compound; space group; method; remark; result; observed
B6 In1 Sb7; R3m, no. 160; PET-OMat-S (machine-learned potential); -; "elastic constant C44 1.27 GPa; Poisson's ratio (Hill average) 0.370"; -
HgMnSSe; P3m1; MACE-MPA-0 (machine-learned potential); not the ground state; "elastic constant C44 9.07 GPa; Poisson's ratio (Hill average) 0.389; longitudinal speed of sound in a polycrystal 3.175 km/s; transverse speed of sound in a polycrystal 1.352 km/s; elastic Debye temperature 152.2 K"; -
LaSc2S4I; P4/mmm; PET-MAD-S 1.6 (machine-learned potential); -; "elastic constant C44 0.78 GPa; Poisson's ratio (Hill average) 0.422; longitudinal speed of sound in a polycrystal 4.356 km/s; transverse speed of sound in a polycrystal 1.600 km/s; elastic Debye temperature 172.2 K"; -
As1 In6 N3 P2; P3m1, no. 156; MACE-MPA-0 (machine-learned potential); -; "elastic constant C44 20.22 GPa; Poisson's ratio (Hill average) 0.339; Vickers hardness (empirical estimate) 4.068 GPa; longitudinal speed of sound in a polycrystal 4.427 km/s; transverse speed of sound in a polycrystal 2.183 km/s; elastic Debye temperature 263.5 K"; -
Hf1 N3 Ti1 Zr1; P3m1, no. 156; SevenNet-l3i5 (machine-learned potential); -; "elastic constant C44 149.3 GPa; Poisson's ratio (Hill average) 0.291; longitudinal speed of sound in a polycrystal 6.889 km/s; transverse speed of sound in a polycrystal 3.738 km/s; elastic Debye temperature 554.5 K"; -
Al1 Ga5 N6; P3m1, no. 156; PET-OMAD-S (machine-learned potential); -; "elastic constant C44 88.95 GPa; Poisson's ratio (Hill average) 0.265; Vickers hardness (empirical estimate) 15.67 GPa; longitudinal speed of sound in a polycrystal 7.566 km/s; transverse speed of sound in a polycrystal 4.281 km/s; elastic Debye temperature 633.0 K"; -
TiNiZn2; P4/mmm; SevenNet-0 (machine-learned potential); doubtful: it relaxed to a cell whose proportions differ from the given one's by over 8%; "elastic constant C44 74.75 GPa; Poisson's ratio (Hill average) 0.391; longitudinal speed of sound in a polycrystal 5.018 km/s; transverse speed of sound in a polycrystal 2.122 km/s; elastic Debye temperature 298.6 K"; -
Au; Fm3̄m, no. 225; optB88-vdW; -; "elastic constant C44 39.27 GPa; Poisson's ratio (Hill average) 0.423; longitudinal speed of sound in a polycrystal 3.161 km/s; transverse speed of sound in a polycrystal 1.155 km/s; elastic Debye temperature 148.2 K"; C44 = 42 GPa (cubic, single crystal, 296.5 K), Poisson's ratio = 0.44 (fcc), longitudinal speed of sound = 3.24 km/s (approximate), transverse speed of sound = 1.2 km/s (polycrystal, 295 K), Debye temperature = 175 K (Bloch-Grüneisen fit to resistivity)